PBE+D3(BJ) gives trigonal In4Te2SeS in P3m1, #156 (remark: doubtful: the gap is so narrow that the bands may be inverted) a hole effective mass (harmonic mean over directions) of 0.090 m_0. LDA gives monoclinic HfVO4 (hafnium vanadium oxide) in P21, #4 (ferromagnetic (010) planes stacked antiferromagnetically) a N(E) within ~0.4 eV of EF of 0.409 states/eV per atom, a spin polarization ratio near the Fermi energy of 7.42 % and a max. atomic spin moment ms of 0.922 Bohr magnetons. PBEsol gives cubic W in Im-3m, #229 a bulk elastic modulus of 324 GPa. Experiment gives it a bulk modulus of 323.2 GPa (300 K). PBEsol gives rhombohedral InGaAl2O6 (indium gallium aluminum oxide) in R3, #146 (uniaxial [0001] strain of -1.2%) an effective mass of electrons of 0.31 m_0. r2SCAN predicts that tetragonal RbNaHI in P4mm, #99 has a computed smallest direct gap of 4.102 eV. r2SCAN predicts that cubic La3Pt3Bi4 intermetallic in I-43d, #220 has an average volume per atom of 27 Å^3/atom. PBEsol predicts that trigonal Mg4SSe2Te in P3m1, #156 has a lowest optical phonon frequency at Γ (imaginary shown as negative) of 32.98 cm⁻¹. PET-OMAD-S (machine-learned potential) predicts that α-cristobalite SiO2 in P41212 (-1% uniaxial strain along [110]) has an average volume per atom of 15 Å^3/atom. Experimentally, unstrained SiO2 (P41212) has a volume of 14.40 Å³/atom (338 K, diffraction). PBEsol gives hexagonal Li8GeO6 in P63cm, #185 (uniaxial [1-100] strain of -0.5%) an effective mass of electrons of 0.61 m_0. PBE predicts that tetragonal Mo5Ge3 (molybdenum germanide) in I4/mcm, #140 (remark: doubtful: the average over energy may be far from the value at the Fermi level itself, and can even change the other way) has a N(E) within ~0.4 eV of EF of 0.690 states/eV per atom. r2SCAN+D3(BJ) predicts that tetragonal TeCl2 in P42/mnm, #136 (remark: doubtful) has an average volume per atom of 39 Å^3/atom. LDA predicts that tetragonal LiCuPbN2 (lithium copper lead nitride) in P-4m2, #115 has an average volume per atom of 13 Å^3/atom. LDA predicts that tetragonal Sc2Pd3Al3 intermetallic in P-4m2, #115 ((001)-plane biaxial strain: +1.5%) has a N(E) within ~0.2 eV of EF of 0.776 states/eV per atom. r2SCAN+rVV10 gives tetragonal Ti2CSe2 in I4/mmm, #139 a density ρ of 4.538 g cm⁻³, an average nearest-neighbour interatomic distance of 2.287 angstrom, an a of 4.093 angstrom, a unit cell dimension c of 11.61 angstrom and an average distance from the Se site to its 4 nearest neighbors of 2.648 angstrom. MACE-MPA-0 (machine-learned potential) predicts that monoclinic Na2O6IBr in Cm, #8 has an average volume per atom of 22 Å^3/atom. MACE-MPA-0 (machine-learned potential) predicts that cubic SrTaO3 (strontium tantalum oxide) in Pm-3m, #221 (keeping the BaTaO3 lattice) has a G_VRH of 58.49 GPa, a Young's modulus (Voigt–Reuss–Hill average) of 153.7 GPa, an elastic stiffness c11 of 262.2 GPa, an elastic stiffness c12 of 75.32 GPa, an elastic stiffness c44 of 42.34 GPa and a Poisson's ratio (Hill) of 0.314. PET-OMAD-S (machine-learned potential) gives orthorhombic ordered Hf0.6Zr0.4N in Immm, #71 (-4.5% [010] uniaxial strain, lateral dimensions fixed) a strain energy per atom of 49.14 meV atom⁻¹ and a uniaxial tensile stress (negative in compression) of -33.06 GPa. PBEsol predicts that monoclinic HfTi3Si2Ge2 in Pm, #6 (under an applied pressure of 3 GPa) has a N(E) within ~0.2 eV of EF of 0.276 states/eV per atom. LDA predicts that β1-NiZn in P4/mmm (-1.5% uniaxial strain along [100]) has a N(E) within ~0.2 eV of EF of 0.304 states/eV per atom. rSCAN predicts that a sheet of SnO2 (+1% uniaxial strain in its plane, at right angles to a shortest lattice vector) has an ionization potential of 8.8 eV. HSE03 gives a sheet of Sb2Te3 (+3% biaxial strain in its plane) an ionization potential of 5.3 eV. r2SCAN predicts that cubic La2O3 in Ia-3, #206 (remark: doubtful) has a hole effective mass (harmonic mean over directions) of 1.753 m_0. LDA gives rhombohedral Sm2YCdZn4 intermetallic in R-3m, #166 an average volume per atom of 20 Å^3/atom. HSE06 predicts that trigonal Cd4SSeTe2 in P3m1, #156 (P3m1 ordering, 30% unlike pairs) has a computed electronic band gap of 0.9 eV. PW91 gives SiGa in P63/mmc a N(E) within ~0.2 eV of EF of 0.413 states/eV per atom and a Fermi velocity averaged over the Fermi surface of 12.20 10⁵ m/s. r2SCAN predicts that tetragonal Ta5Ge3 (tantalum germanide) in I4/mcm, #140 ((001)-plane biaxial strain: -1%) has a N(E) within ~0.4 eV of EF of 0.345 states/eV per atom, a strain energy per atom of 4.344 meV atom⁻¹ and a mean in-plane stress σ∥ (positive = tensile) of -4.172 GPa. MACE-MPA-0 (machine-learned potential) predicts that trigonal Ga4Al2SbAs5 in P3m1, #156 has a lowest optical phonon frequency at Γ (imaginary shown as negative) of 33.33 cm⁻¹. MACE-MPA-0+D3(BJ) (machine-learned potential) gives monoclinic BiSbTe3 in C2/m, #12 (C2/m ordering, 56% unlike pairs) a formation energy per atom of -0.2 eV/atom. r2SCAN gives trigonal ordered Sc0.5Al0.5N in P3m1, #156 (keeping the GaAlN2 lattice) a computed electronic band gap of 3.4 eV. PBE gives tetragonal ordered Mg0.5Zn0.5F2 in I41/amd, #141 an a of 5.036 angstrom, a unit cell dimension c of 10.07 angstrom, a density ρ of 4.308 g cm⁻³, an average nearest-neighbour interatomic distance of 2.173 angstrom, a shortest F–neighbor distance in the first coordination shell of 2.170 angstrom and a distance from fluorine to the furthest atom in its first coordination sphere of 2.555 angstrom. rev-vdW-DF2 gives a nanosheet of ordered GeSe0.5Te0.5 an ionization potential of 4.5 eV. RPBE gives trigonal VMoCl6 (vanadium molybdenum chloride) in P-31m, #162 (remark: doubtful: it includes the strain energy of another functional's geometry) a formation energy per atom of -1.0 eV/atom.